sodium indate (R3m)
functional: PET-OMAD-S+D3(BJ) (machine-learned potential)
cell volume per atom: 12.4 A^3/atom

Zn2Ge2P3Sb (C2), -3.6% uniaxial strain along [010], other dimensions held
functional: HSE06 hybrid DFT
calculated minimum direct energy gap: 1.417 eV
energy difference ΔE with respect to the unstrained lattice: 10.56 meV per atom
uniaxial tensile stress (negative in compression): -4.343 GPa

AgZnAlSe3 (Cm)
functional: r2SCAN meta-GGA
hole effective mass (harmonic mean over directions): 0.926 m_0

TiW2 (Fd-3m)
functional: DFT (PBEsol)
electron-phonon interaction constant lambda: 0.225
electronic mean free path at T = 300 K: 14.73 nm

K2PdO2 (Cmc21)
functional: r2SCAN meta-GGA
a: 3.134 Å
cell length b: 11.04 Å
unit-cell parameter c: 9.541 Å
theoretical density: 4.358 g cm⁻³
mean nearest-neighbor separation: 2.284 Å
experimental value: K2PdO2 (Immm): density = 4.44 g/cm³ (X-ray density, X-ray diffraction)

Sr2CrNbO6 (C2/m), at 2 GPa
functional: MACE-MPA-0 (machine-learned potential)
remark: not the ground state
frequency of the lowest Γ-point optical mode (negative values denote imaginary frequencies): 44.23 cm⁻¹

VAl (Cmcm)
functional: r²SCAN-L
N(E) within ~0.2 eV of E_F: 0.636 states/eV per atom
average electron speed at the Fermi level: 3.058 10⁵ m/s
E − E(Cmmm): 100.4 meV per atom

TiPtCu2 (P4/mmm)
functional: r2SCAN meta-GGA
theoretical density: 11.24 g cm⁻³
mean nearest-neighbor separation: 2.617 Å
a: 3.701 Å
unit-cell parameter c: 3.990 Å
average distance from the Ti site to its 12 nearest neighbors: 2.687 Å

SrGa2Te4 (Cccm)
functional: DD-PBE0
calculated E_g: 1.11 eV
experimental value: SrGa2Te4 (I4/mcm): band gap = 0.93 eV (powder, 295 K, diffuse reflectance)

CaZr2Ir2 (I4/mmm), +3% biaxial strain in the (001) plane, other dimensions held
functional: PET-OMAD-S (machine-learned potential)
remark: without LO-TO splitting
highest optical phonon frequency at Γ: 221 cm⁻¹

ordered K0.5Rb0.5CaAs0.5Sb0.5 (P4mm)
functional: PET-OMAD-S (machine-learned potential)
remark: without LO-TO splitting
highest optical phonon frequency at Γ: 210 cm⁻¹

Ga5AlP3Sb3 (P3m1), on the lattice of Ga5AlP3As3
functional: r2SCAN meta-GGA
N(E) within ~0.4 eV of E_F: 0.055 states/eV per atom

hafnium oxide (Pa-3), on the lattice of PtO2
functional: HISS
calculated E_g: 6.68 eV
experimental value: unstrained HfO2 (amorphous): band gap = 5.7 eV (electron energy loss spectroscopy)

aluminum antimonide (P42/mnm)
functional: AM05
enthalpy of formation: -0.03 eV per atom
experimental value: AlSb (F-43m): formation enthalpy = -50.4 kJ/mol (298 K)

LaScIn (P4/nmm)
functional: AM05
N(E) within ~0.2 eV of E_F: 1.578 states/eV per atom

RuPd5 (P-62m)
functional: SevenNet-0 (machine-learned potential)
frequency of the lowest Γ-point optical mode (negative values denote imaginary frequencies): -52.90 cm⁻¹